{"formula": "HfTaMoSi6", "sg": "P2, no. 3", "case": "+2.4% biaxial strain parallel to (100)", "xc": "AM05", "theoretical E_gap [eV]": 0.00}
{"formula": "Li2AgSb", "sg": "Fm-3m", "xc": "r²SCAN", "theoretical E_gap [eV]": 0.00}
{"formula": "MgZn", "sg": "R-3m, no. 166", "lab value": "MgZn (oP4 (AuCd type), Pmma): band gap 0 eV (a metal, no gap)", "xc": "PBE", "theoretical E_gap [eV]": 0.00}
{"formula": "Li2SnMoO6", "sg": "R3, no. 146", "xc": "HSE06", "theoretical E_gap [eV]": 3.54}
{"formula": "Sr2MnO4", "sg": "I4/mmm, no. 139", "case": "uniaxial strain ∥ [110]: -1%", "xc": "r²SCAN", "theoretical E_gap [eV]": 1.12}
{"formula": "GaAl2B3N6", "sg": "Amm2, no. 38", "case": "under an applied pressure of 4 GPa", "xc": "HSE06@PBE", "theoretical E_gap [eV]": 3.26}
{"formula": "In3GaP4", "sg": "R3m, no. 160", "lab value": "In0.75Ga0.25P (P63mc): band gap 1.6 eV (nanostructure, 10 K, photoluminescence assigned to band-to-band emission)", "xc": "r²SCAN+D4", "theoretical E_gap [eV]": 0.90}
{"formula": "Bi-I", "case": "-1% biaxial strain parallel to (0001)", "lab value": "unstrained Bi (R-3m): smallest direct gap 0.01 eV (semimetal, gap at L point, approximate)", "xc": "vdW-DF", "theoretical E_gap [eV]": 0.00}
{"formula": "NaInF4", "sg": "R-3m, no. 166", "xc": "WC", "theoretical E_gap [eV]": 4.15}
{"formula": "Sn3Ge2Pb", "sg": "Imm2, no. 44", "xc": "revTPSS", "theoretical E_gap [eV]": 0.00}
{"formula": "K2SeBr6", "sg": "Fm-3m, no. 225", "case": "-1% biaxial strain parallel to (001)", "xc": "revPBE", "theoretical E_gap [eV]": 1.42}
{"formula": "CsKSnCl6", "sg": "F-43m", "xc": "HSE06@PBE", "theoretical E_gap [eV]": 3.85}
{"formula": "WMoS4", "sg": "P-3m1, no. 164", "lab value": "WMoS4 (alloy, P63/mmc): band gap 1.4 eV (photoluminescence at ambient conditions)", "xc": "HSE06", "theoretical E_gap [eV]": 1.34}
{"formula": "ZrSSe", "sg": "P3m1, no. 156", "case": "lattice fixed to that of SnSSe", "lab value": "ZrSSe (P-3m1): band gap 1.46 eV (single crystal, n-type, approximate)", "xc": "HSE06", "theoretical E_gap [eV]": 1.30}
{"formula": "In6P5Sb", "sg": "Cm, no. 8", "case": "uniaxial strain ∥ [100]: -1%", "lab value": "In6P5Sb (alloy, F-43m): band gap 1.03 eV (film, 10 K, fit to optical absorption spectrum)", "xc": "PBEsol+D3(BJ)", "remark": "doubtful: so small a gap may close between the k-points", "theoretical E_gap [eV]": 0.03}
{"formula": "HfPtS4", "sg": "P2/m", "case": "+2.4% biaxial strain in the (100) plane", "xc": "HSE06@PBE", "theoretical E_gap [eV]": 1.15}